First-principles data

| compound | symmetry | theory | remark | result | experimental value |
|---|---|---|---|---|---|
| tetragonal NaMgZnF₆ | P4₂nm, no. 102 | DFT (r2SCAN) | - | D(EF) 0.77 per eV per atom | - |
| orthorhombic AgCuIrO₄ | Imma, no. 74 | r²SCAN+U | - | worst-axis ρ0λ 55.3 ×10⁻¹⁶ Ω m²; spin polarization P of the electric current -91 % | - |
| CaLa2Ni3Pt6 | R-3m | DFT (r2SCAN) | - | volume 17.8 Å³/atom | - |
| orthorhombic Hf₃NiIr₂ZnAl₂ | Amm2, no. 38 | DFT (r2SCAN) | - | Drude plasma energy ħΩ_p 3.32 eV; Fermi velocity vF (rms) 3.55 ×10⁵ m/s; ρ·λ 17.4 ×10⁻¹⁶ Ω m²; minimum unscreened plasma frequency 2.02 eV; highest plasma frequency ωp in any direction 4.83 eV; product of resistivity and electron mean free path along the most favourable axis 8.54 ×10⁻¹⁶ Ω m² | - |
| hexagonal CaNi₆As₄ | P6̄m2, no. 187 | DFT (r2SCAN) | - | unscreened free-electron (Drude) plasma energy 3.54 eV; minimum unscreened ħω_p over polarizations 3.30 eV; lowest plasmon energy 18.56 eV; αs (opaque sample) 45 %; daylight transmittance of a 10 nm film 33 %; energy width ΔE of the hyperbolic window 0.00 eV | - |
| monoclinic Li₃CuAl₂O₆ | C2/m, no. 12 | DFT (r2SCAN) | - | max. atomic-sphere spin moment ms 1.01 μ_B | - |
| triclinic BaAg₂AlF₈ | P1̄, no. 2 | DFT (r2SCAN) | - | bulk modulus divided by modulus of rigidity 2.58; longitudinal wave velocity 3.70 km/s; vt 1.87 km/s; mean sound speed 2.10 km/s; ΘD 263 K; κph,min 0.73 W/m-K | - |
| C14H12O4S | Cc | r²SCAN+rVV10 | - | effective electron mass in the c direction 3.7 m_0 | - |
| monoclinic Y₂NbC₂ | C2/c, no. 15 | DFT (r2SCAN) | - | wavelength of the dip in reflectivity 540 nm; R at the reflectance dip 32 % | - |
| tetragonal Tl₅Te₃ | I4/mcm, no. 140 | r²SCAN+rVV10 | metallic, and in good metals electrons carry most of the heat | bulk modulus divided by modulus of rigidity 2.20; longitudinal wave velocity 2.37 km/s; vt 1.26 km/s; mean sound speed 1.41 km/s; ΘD 132 K; κph,min 0.27 W/m-K | Debye temperature 96 K (calorimetric, specific heat between 1.8 and 4.2 K) |
| tetragonal Y₄CoCu₃ | P4/mmm, no. 123 | DFT (r2SCAN) | metallic, and in good metals electrons carry most of the heat | bulk modulus divided by modulus of rigidity 1.93; longitudinal wave velocity 4.50 km/s; vt 2.49 km/s; mean sound speed 2.78 km/s; ΘD 302 K; κph,min 0.70 W/m-K | - |
| cubic Nd₄MgRu | F4̄3m, no. 216 | DFT (r2SCAN) | - | real dielectric function ε1(633 nm) -1.9; optical dielectric constant (imaginary part, 633 nm) 22 | - |